At the r2SCAN+D3(BJ)-ATM level, C22H32O4 in P-1, No. 2 shows a cell volume per atom of 8.1 A^3/atom.
At the r2SCAN+D3(BJ) level, Sb2Sc2Se3Te3 in R3m, No. 160 (-1.5% (0001) biaxial strain) shows a cell volume per atom of 27.3 A^3/atom.
According to DFT (PBEsol), Cu4ZnHgSn2Se6Te2 in Cm (-1.5% uniaxial strain along [010]) has a cell volume per atom of 24.6 A^3/atom.
According to PET-MAD-S 1.6 (machine-learned potential), MgCu2WN4 in I-42m, No. 121 has a cell volume per atom of 11.8 A^3/atom.
According to DFT (PBEsol), Ni2PdCuIn2 in P3m1, No. 156 has a cell volume per atom of 14.4 A^3/atom.
According to DFT-LDA, Ru7Co in Fm-3m (-0.8% biaxial strain in the (001) plane) has a cell volume per atom of 12.7 A^3/atom.
According to PET-OMat-S (machine-learned potential), Nb10Mo in C2/m, No. 12 has a cell volume per atom of 18.0 A^3/atom.
According to DFT (PBEsol), Hf3Cr2In3 in Immm, No. 71 (AFM stacking of FM (010) layers) has a cell volume per atom of 18.8 A^3/atom.
According to HISS, Ta8Sn in I4/mmm, No. 139 has a cell volume per atom of 18.4 A^3/atom.
According to DFT (PBEsol), MgNi5 in P-62m, No. 189 has a cell volume per atom of 11.3 A^3/atom.
According to DFT (PBEsol), RuRh4Ni5 in P3m1, No. 156 (+1.5% (0001) biaxial strain) has a cell volume per atom of 12.4 A^3/atom.
According to r2SCAN meta-GGA, Y2Mo2O7 in Fd-3m (+2% biaxial strain in the (001) plane) has a cell volume per atom of 12.6 A^3/atom. As measured, unstrained Y2Mo2O7 (Fd-3m) has a volume of 12.17 Å³/atom (diffraction).
At the PET-OMAD-S (machine-learned potential) level, post-perovskite MgGeO3 in Cmcm (at 2 GPa) shows a cell volume per atom of 9.1 A^3/atom. In experiments on MgGeO3 (C2/c) at ambient pressure, the volume is 10.88 Å³/atom (293 K, diffraction).
At the r2SCAN meta-GGA level, TiVIr6 in P-6m2, No. 187 (pressure: 10 GPa) shows a cell volume per atom of 13.6 A^3/atom.
According to MACE-MPA-0 (machine-learned potential), BaLaKS3 in Cmcm, No. 63 (remark: doubtful: the cell's symmetry or starting geometry may have kept it from a lower structure) has a cell volume per atom of 53.4 A^3/atom.
At the HSE06+D3(BJ) level, C4H10F4GeS2 in P21/c, No. 14 shows a cell volume per atom of 10.2 A^3/atom. In experiments on it, the volume is 10.28 Å³/atom (120 K, diffraction).
According to r2SCAN-L, C15 ZrCo2 in Fd-3m (+1.5% biaxial strain in the (001) plane) has a cell volume per atom of 13.7 A^3/atom. When unstrained ZrCo2 (Fd-3m) is measured, the volume is 13.89 Å³/atom (diffraction).
According to DFT-LDA, H2CdF4 in C2/m, No. 12 (pressure: 7.5 GPa) has a cell volume per atom of 8.6 A^3/atom.
At the rVV10 level, HgI2 in R-3m, No. 166 shows a cell volume per atom of 37.0 A^3/atom. As measured, HgI2 (P42/nmc) has a volume of 39.67 Å³/atom (200 K, diffraction).
According to r2SCAN meta-GGA, Rb2TaBr6 in Fm-3m, No. 225 has a cell volume per atom of 33.2 A^3/atom.
At the EAM (force field) level, Mo2Co3 in R-3m, No. 166 shows a cell volume per atom of 13.3 A^3/atom.
According to SevenNet-l3i5 (machine-learned potential), Zr4C2SO in R-3m has a cell volume per atom of 14.3 A^3/atom.
According to PET-OMat-S (machine-learned potential), L12 FePd3 (uniaxial [110] strain of -1.6%) has a cell volume per atom of 14.6 A^3/atom.
According to EAM (force field), CoPtNi in P3m1 (-1.5% biaxial strain in the (11-20) plane) has a cell volume per atom of 12.0 A^3/atom.